Calculated properties

formula & space group & case & functional & remark & result & observed \\
\hline
tetragonal VPd & P4/mmm, #123 & - & DFT-PBEsol & - & density 9.588 g/cm³; mean distance to the nearest neighbour 2.653 Å; lattice constant a 2.653 Å; lattice constant c 3.871 Å; mean distance from the Pd site to its 12 nearest neighbours 2.682 Å & - \\
trigonal Rb$_{2}$TiCl$_{6}$ & P$\bar{3}$m1, #164 & - & DFT (LDA) & doubtful: it includes the strain energy of another functional's geometry & formation energy -2.02 eV per atom & Rb2TiCl6 (Fm-3m): formation enthalpy -1767 kJ/mol \\
trigonal TiSi$_{3}$C$_{4}$ & P3m1, #156 & +2.4% [1$\bar{1}$00] uniaxial strain & M08-HX & - & calculated smallest direct gap 4.441 eV & - \\
orthorhombic Cu$_{2}$In$_{4}$SbPTe$_{4}$ & C222, #21 & - & PET-OMat-S (machine-learned potential) & - & formation energy -0.23 eV per atom & - \\
tetragonal In$_{2}$GaAl$_{2}$As$_{5}$ & I$\bar{4}$m2, #119 & with the lattice vectors of In$_{2}$GaAl$_{2}$P$_{5}$ & TPSSh & - & calculated smallest direct gap 1.731 eV & - \\
trigonal NbTaSnSe$_{6}$ & P3m1, #156 & - & r²SCAN+rVV10 & - & volume 23.5 Å³ per atom & - \\
orthorhombic WMoRuNi & Pmmm, #47 & - & DFT-PBEsol & - & volume 13.6 Å³ per atom & - \\
orthorhombic PbCd$_{4}$Se$_{5}$ & Imm2, #44 & - & DD-RSH-CAM+SOC & - & calculated smallest direct gap 2.402 eV & - \\
tetragonal Hf$_{4}$GaPb & I422, #97 & - & DFT-HSE06 & - & formation energy -0.27 eV per atom & - \\
CaMg2Pt2 & I4/mmm & - & DFT-PBEsol & - & volume 20.2 Å³ per atom & - \\
ScAlN2 & P-4m2 & +1% biaxial strain in the (001) plane & evGW0@r²SCAN & - & calculated band gap 3.49 eV & - \\
α-TiCr$_{2}$ & - & biaxial ε$_{∥}$ = -1.5%, (001) plane & revTPSS & - & volume 12.8 Å³ per atom & unstrained TiCr2 (P63/mmc): volume 14.05 Å³/atom (diffraction) \\